Simulation summary

crystal	symmetry	case	measured	functional	remark	result
Co7Ni3	#38	-	-	GGA-PBEsol	-	V/N 10.4 Å³/atom
Ag3TaS4	#215	-	-	harmonic phonons in HSE06 (as a correction to r2SCAN's)	-	first moment of the normalized HSE06 phonon DOS 178 1/cm; harmonic ZPVE at the HSE06 level 33.2 meV per atom; wavenumber of the softest cell-doubling phonon with the HSE06 hybrid functional (negative when imaginary) 22 1/cm; highest HSE06 phonon frequency 413 1/cm; average force constant of silver (HSE06) 52.7 N/m
tetragonal Ba2YCu3O6	-	-	static permittivity = 20 (approximate value)	r2SCAN+U, with HSE06's ε∞	-	ε_s 15.3
ErZn2	#74	-	-	linear response in r2SCAN	-	λ 0.43
La9Co2Sn3	#164	-	-	Meep, on r2SCAN	-	wire-grid PER at 193 nm 6.3 dB; wire-grid transmittance T at λ = 193 nm 27 %
KAsTeO6	#163	spin-unpolarized	-	r²SCAN	-	density 4.27 g/cm3; energy of cohesion 3.96 eV atom⁻¹
MgHf3N4	#221	temperature: 300	-	PET-MAD, anharmonic (SCPH), static frequency at 300 K, on a structure that the potential relaxed and DFT didn't	-	static frequency of the lowest Γ-point optical phonon at 300 K from SCPH with a machine-learned potential 138 1/cm
Li2Ni7Ga3	#69	-	-	r²SCAN	-	magnetic moment 0.00 μB/atom
Mn7Fe	#229	double counting: fixed, bands: r2scan, kelvin: 600, wavelength: 5000	-	r2SCAN+DMFT at 600 K with a fixed double counting	-	E_g from paramagnetic DMFT optics 0.0 eV; reflectivity at 5000 nm (DMFT) 85 %; α(5000 nm) from DMFT 30.7 per μm; DMFT optical spectral weight below 0.5 eV relative to band theory 47 %; solar absorptance α_s of a planar surface (DMFT) 33.1 %; DMFT luminous transmittance of a 10 nm thick metallic film 19 %
BiWAsO6	#38	-	-	HSE	-	magnetic moment 0.00 μB/atom
Nd3FeO6	#36	-	-	HSE06, on the structure from r2SCAN, of the electrons alone, at long wavelengths	-	double refraction 0.040; refractive index 2.006
V2AlN	P63/mmc	-	-	GGA-PBEsol	-	formation enthalpy -0.90 eV atom⁻¹
Be2Sn2AsP3	#5	-	-	r2SCAN+rVV10	-	r2SCAN phonon thermal conductivity in the a direction at 300 K from Boltzmann transport theory 27.24 W/m·K; κ_L along b at 300 K (r2SCAN, phonon BTE) 27.66 W/m·K; lattice thermal conductivity along [001] at 300 K obtained by solving the BTE with r2SCAN force constants 29.29 W/m·K; thermal-conductivity-weighted median phonon mean free path at 300 K from r2SCAN BTE calculations 416.5 nm; κ_L (avg., isotopically pure, 300 K, r2SCAN-BTE) 31.19 W/m·K; four-phonon (4ph) share of scattering among the phonons responsible for heat transport at 300 K from the Peierls–Boltzmann equation in r2SCAN 6.0 %
ZrAsTe	#71	-	-	Boltzmann equation in r2SCAN	-	fraction of the phonon thermal conductivity carried by interband tunneling at 300 K (r2SCAN BTE) 0.74 %; average frequency-normalised phonon linewidth at 300 K (Boltzmann transport, r2SCAN) 0.67 %
TlFeMo2O8	P-3	-	-	derived from Berry phases for the Born charges (r2SCAN+U)	-	largest principal Born effective charge of Mo 4.66 e
Hf4AlSi	I422	(112) surface	-	r2SCAN+rVV10	-	work function Φ 3.69 eV
HgIn4Te3(10-1) surface	#13	-	-	r²SCAN	-	surface energy γ 0.23 J m⁻²
ZnMoO2	C2/m	carriers: both	-	HSE	without spin-orbit coupling	smallest principal electron effective mass (HSE06) 0.36 m0; largest principal electron effective mass (HSE06) 0.51 m0; assured DOS mass m_d* for electrons from HSE06 0.42 m0; HSE06 conduction-band complexity factor 1; assured Fermi surface complexity factor for electrons from HSE06 1; minimum vertical separation between the two lowest conduction bands near the CBM (HSE06) 1.83 eV
Sr2Co2Ge2N	#12	-	-	r²SCAN	-	density 5.72 g/cm3; energy above the convex hull of competing phases 18 meV per atom; energy of cohesion 4.17 eV atom⁻¹; total density of states (TDOS) at E_F 0.50 per eV per atom
Bi2MgTe4	#166	-	-	vdW-DF3-opt2	-	magnetic moment 0.00 μB/atom
PbCu2CdSeS3	Cm	-	-	HSE	-	calculated band-gap energy 0.00 eV
spinel Y2MgTe4	-	bands: hse06, direction: fastest, kelvin: 300, field: 100, length: 50, mass: 0.5	-	ensemble Monte Carlo (on r2SCAN's valleys corrected by HSE06, with an input set by hand)	with an input chosen by hand	average electron transit velocity for the first 50 nm traveled in a 100 kV/cm field 0.55 10⁷ cm/s; μ_e along the field (Monte Carlo) 66 cm² V⁻¹ s⁻¹
La2BiTe	R-3m	-	-	r2SCAN+rVV10	-	density 7.27 g/cm3; energy above the convex hull of competing phases -1 meV per atom; energy of cohesion 4.97 eV atom⁻¹; total density of states (TDOS) at E_F 0.46 per eV per atom
Sn2TeS2	#40	-	-	r2SCAN+rVV10	-	shear modulus of elasticity 14 GPa; Young's modulus E 35 GPa
Cd2ZnTe3	Imm2	(100) surface	-	r2SCAN+rVV10	-	VBM depth below vacuum 5.47 eV
Cs2PdC2	P-3m1	-	-	r²SCAN	-	magnetic moment 0.00 μB/atom
Zr2N2Se	#194	-	-	r²SCAN	-	V/N 15.3 Å³/atom
Ba3In2O6	#139	-	band gap = 2.8 eV (tetragonal, powder)	HSE	-	calculated band-gap energy 2.10 eV
CrTi4N5	#87	-	-	r²SCAN	-	magnetic moment 0.00 μB/atom
K2Cr3Te6	C2/m	(10-1) surface	-	r2SCAN+rVV10	-	work function Φ 4.49 eV
La2MnZrO6	#14	-	-	r2SCAN+U	-	calculated band-gap energy 3.08 eV
TlBr2	#52	-	-	a calculation of effective masses (r2SCAN on HSE06's structure, without spin-orbit coupling)	-	energy separation between the highest and second-highest valence bands at the VBM k-point 0.06 eV